First-principles data

formula, space group, system, theory, remark, result, observed
Al2AsSb, R3m, -, PET-OMAD-S (machine-learned potential), -, elastic constant C44 27.69 GPa, -
Ba2TiPbO6, Fm-3m, -, SevenNet-l3i5 (machine-learned potential), -, G_Hill 76.77 GPa; modulus of elasticity (Hill average) 194.1 GPa; Voigt-Reuss-Hill Poisson ratio ν_VRH 0.264; isotropic aggregate V_P 5.831 km s⁻¹; aggregate shear-wave velocity V_S 3.300 km s⁻¹; elastic Debye temperature θ_D 445.6 K, -
Ca3AsSb, Pm-3m, -, PBE0@PBE, -, theoretical smallest valence-to-conduction band gap at the same k-point 1.627 eV, -
Mg4CuO5, I4/mmm, -, DFT-PBEsol, -, unit cell dimension a 2.973 Å; c 21.03 Å; D_calc 4.302 g/cm3; average nearest-neighbor distance ⟨d_NN⟩ 2.091 Å; minimum distance from O to its nearest neighbors 2.069 Å; maximum first-shell bond length around oxygen 2.131 Å, -
Pd2TeSeS2, P2_1, pressurized to 6 GPa, rVV10, -, volume 20 A^3/atom, -
Cr2I2ClBr3, -, "sheet, +1% biaxial strain in its plane", DFT-HSE06, doubtful, E_vac − E_VBM 7.3 eV, -
potassium hexabromoselenate (K2SeBr6), Fm-3m, pressurized to 3 GPa, HSE06@PBE, -, theoretical smallest valence-to-conduction band gap at the same k-point 2.828 eV, -
SnWO5, Pmn2_1, -, DFT-PBE, -, direction-averaged hole mass m_h (harmonic mean) 3.288 m0, -
Sn2GeSi3N8, Pm, -, HSE06@PBE, -, theoretical smallest valence-to-conduction band gap at the same k-point 3.316 eV, -
TiMoN2, P-6m2, -2% biaxial strain in the (10-10) plane, DFT-r2SCAN, -, N(E) within ~0.2 eV of E_F 0.321 states/eV per atom; ⟨v_F⟩ 2.309 10⁵ m/s, -
α-sodium hydroxide, -, "-1.5% [100] uniaxial strain, lateral dimensions fixed", revPBE+D3(BJ), doubtful, direction-averaged hole mass m_h (harmonic mean) 2.356 m0, -
MnCoPt, I4mm, fixed MnCoNi cell, DFT (LDA), -, magnetic moment 0.0 μ_B/atom, -
La3V3Tl2C2, P-4m2, -, DFT-r2SCAN, -, volume 21 A^3/atom, -
GaSe, -, sheet, DFT-PBEsol, -, electron affinity 3.8 eV, -
Mg4SnGeSi2O12, P1, "(100) biaxial strain, ε = +1%", DFT-PBEsol, -, E_strain 0.896 meV/atom; avg. in-plane stress (+ = tension) 1.469 GPa, -
Cu3Au-type AuAg3, -, -, EAM (force field), -, G_Hill 34.33 GPa; modulus of elasticity (Hill average) 93.51 GPa; elastic constant C11 137.3 GPa; elastic constant C12 100.7 GPa; elastic constant C44 52.23 GPa, -
La2FeAlO6, P4/mmm, pressurized to 20 GPa, BLYP, -, N(E) within ~0.2 eV of E_F 0.253 states/eV per atom; spin polarization ratio near the Fermi energy -60.28 %, -
TiMo3Se4Te4, P3m1, "(0001) biaxial strain, ε = -1%", PBE+D3(BJ), -, volume 22 A^3/atom, -
InAl2Sb3, P3m1, -, PET-OMAD-S (machine-learned potential), -, bulk modulus B 46 GPa, -
Pb5Ge7, Cm, on the lattice of Sn5Ge7, DFT-PBE, -, N(E) within ~0.4 eV of E_F 0.429 states/eV per atom, -
Rb4GaNbF12, P-3m1, -, DFT-PBEsol, -, bulk modulus B 14 GPa, -
YAl3O6, R3, -, MACE-MPA-0 (machine-learned potential), without LO-TO splitting, maximum zone-center phonon frequency (no LO-TO splitting) 735 cm-1, -
FeSbAs, Pmn2_1, -, PET-OMAD-S (machine-learned potential), without LO-TO splitting, maximum zone-center phonon frequency (no LO-TO splitting) 309 cm-1, -
NaMgAs, P4/nmm, [100] axis strained uniaxially by -1.5%, DFT-r2SCAN, -, c 7.139 Å; D_calc 2.988 g/cm3; average nearest-neighbor distance ⟨d_NN⟩ 2.766 Å; minimum distance from Mg to its nearest neighbors 2.664 Å; maximum first-shell bond length around magnesium 2.684 Å; average transverse strain 0.220 %, "unstrained NaMgAs (P4/nmm): a = 4.417, c = 7.13 Å (diffraction)"
CaPbTi2O6, Pmm2, -, DFT-PBEsol, doubtful, m_e* 0.81 m0, -
rubidium sulfide (Rb2S), Fm-3m, fixed K2S cell, DFT (LDA), -, bulk modulus B 40 GPa, -
Co2Ta2VO8, C2/c, -, DFT-r2SCAN, -, "theoretical E_g sampled on the k-grid (possibly larger than the full-zone gap, set to 0 when less than 0.1 eV) 0.30 eV", -
PtPdNi2Ge4, Pm, -, PET-OMat-S (machine-learned potential), without LO-TO splitting, maximum zone-center phonon frequency (no LO-TO splitting) 252 cm-1, -
wolframite-type scandium tantalate, P2/c, -, SevenNet-l3i5+D3(BJ) (machine-learned potential), -, heat of formation -3.2 eV/atom, -
NiIn2SnO6, P-6m2, -, LDA+U, "doubtful: the k-mesh, or the interpolation on it, may be too coarse", N(E) within ~0.2 eV of E_F 0.125 states/eV per atom, -
copper indium oxide (CuInO2), P3m1, -, WC, -, N(E) within ~0.2 eV of E_F 0.431 states/eV per atom; ⟨v_F⟩ 1.973 10⁵ m/s, -
CoAg2Cu, R3m, -, EAM (force field), -, bulk modulus B 126 GPa, -